First-principles data

Ta2WN3 (space group P-6m2) was studied in PET-MAD-S 1.6 (machine-learned potential) (remark: without LO-TO splitting), where its highest Γ-point phonon frequency equals 520 cm^-1.

Within PET-OMAD-S (machine-learned potential), LiIrAl₂ (space group Fm3̄m, #225) (remark: without LO-TO splitting) is found to have a highest Γ-point phonon frequency of 433 cm^-1.

Experimentally, LiH (Fm-3m) has a highest zone-centre phonon of 590.4 cm⁻¹ (zone-centre TO phonon). LiH (space group Fm-3m) was studied in DFT-PBE (remark: without LO-TO splitting), where its highest Γ-point phonon frequency equals 586 cm^-1.

rock-salt CsH (space group Fm-3m) was studied in DFT-PBE (remark: without LO-TO splitting), where its highest Γ-point phonon frequency equals 352 cm^-1.

PtSnO₂ (space group R3̄m, #166) was studied in DFT-PBEsol (remark: without LO-TO splitting), where its highest Γ-point phonon frequency equals 490 cm^-1.

rocksalt ScS was studied in DFT-PBEsol (remark: without LO-TO splitting), where its highest Γ-point phonon frequency equals 326 cm^-1.

Experiment gives Sc (P63/mmc) a highest zone-centre phonon of 230.5 cm⁻¹ (inelastic neutron scattering). hcp Sc (space group P63/mmc) was studied in PW91 (remark: without LO-TO splitting), where its highest Γ-point phonon frequency equals 226 cm^-1.

TaW₇ (space group Im3̄m, #229) was studied in MACE-MPA-0 (machine-learned potential) (remark: without LO-TO splitting), where its highest Γ-point phonon frequency equals 205 cm^-1.

GaAlPSb (space group Pmm2, #25) was studied in PET-OMat-S (machine-learned potential) (remark: without LO-TO splitting), where its highest Γ-point phonon frequency equals 381 cm^-1.

Within DFT-PBEsol, CdMgSSe (space group P3m1, #156) (remark: without LO-TO splitting) is found to have a highest Γ-point phonon frequency of 331 cm^-1.

KZnSb (space group P-6m2) (+4.5% biaxial strain in the (0001) plane) was studied in DFT-PBEsol (remark: without LO-TO splitting), where its highest Γ-point phonon frequency equals 162 cm^-1.

hcp Cd (space group P63/mmc) was studied in vdW-DF-C09 (remark: without LO-TO splitting), where its highest Γ-point phonon frequency equals 129 cm^-1.

In the lab, KCl (Fm-3m) shows a highest zone-centre phonon of 145.4 cm⁻¹. B2 KCl (space group Pm3̄m, #221) was studied in DFT-PBEsol (remark: without LO-TO splitting), where its highest Γ-point phonon frequency equals 114 cm^-1.

γ-TiAl (space group P4/mmm, #123) (under biaxial strain of +3% in the (001) plane) was studied in PET-OMAD-S (machine-learned potential) (remark: without LO-TO splitting), where its highest Γ-point phonon frequency equals 317 cm^-1.

Within DFT-PBEsol, HfNbGe2 (space group P4/mmm) (remark: without LO-TO splitting) is found to have a highest Γ-point phonon frequency of 256 cm^-1.

Within PET-OMAD-S+D3(BJ) (machine-learned potential), CdZnS2 (space group P-4m2) (+1.2% biaxial strain in the (001) plane) (remark: without LO-TO splitting) is found to have a highest Γ-point phonon frequency of 311 cm^-1.

Experimentally, BAs (F-43m) has a highest zone-centre phonon of 697.7 cm⁻¹ (zinc blende, single crystal, Raman spectroscopy). cubic BAs (space group F-43m) was studied in DFT-PBEsol (remark: without LO-TO splitting), where its highest Γ-point phonon frequency equals 691 cm^-1.

Measurements on LiBr (Fm-3m) find a highest zone-centre phonon of 171 cm⁻¹ (film, 295 K, far-infrared transmission minimum). Within DFT-PBEsol, rocksalt LiBr (space group Fm3̄m, #225) (remark: without LO-TO splitting) is found to have a highest Γ-point phonon frequency of 181 cm^-1.

Within DFT (LDA), NiAgCu₂ (space group P4/mmm, #123) (remark: without LO-TO splitting) is found to have a highest Γ-point phonon frequency of 257 cm^-1.

In experiments on Li2CN2 (I4/mmm), the highest zone-centre phonon is 2035 cm⁻¹ (powder, diffuse-reflectance FTIR). Within DFT-PBEsol, Li₂CN₂ (space group I4/mmm, #139) (remark: without LO-TO splitting) is found to have a highest Γ-point phonon frequency of 2062 cm^-1.

Experiment gives Si0.5Ge0.5 (diamond-type random alloy, Fd-3m) a highest zone-centre phonon of 490 cm⁻¹ (film, 300 K, Raman scattering). Within PET-OMAD-S (machine-learned potential), SiGe (space group Imm2) (remark: without LO-TO splitting) is found to have a highest Γ-point phonon frequency of 445 cm^-1.

Measurements on CaCN2 (R-3m) find a highest zone-centre phonon of 2031 cm⁻¹ (powder, IR absorption). Within DFT-PBEsol, CaCN₂ (space group R3̄m, #166) (remark: without LO-TO splitting) is found to have a highest Γ-point phonon frequency of 2055 cm^-1.

LuPdGe (space group P6₃mc, #186) was studied in MACE-MPA-0 (machine-learned potential) (remark: without LO-TO splitting), where its highest Γ-point phonon frequency equals 198 cm^-1.

stannite Cu₂ZnGeTe₄ was studied in PET-OMAD-S (machine-learned potential) (remark: without LO-TO splitting), where its highest Γ-point phonon frequency equals 219 cm^-1.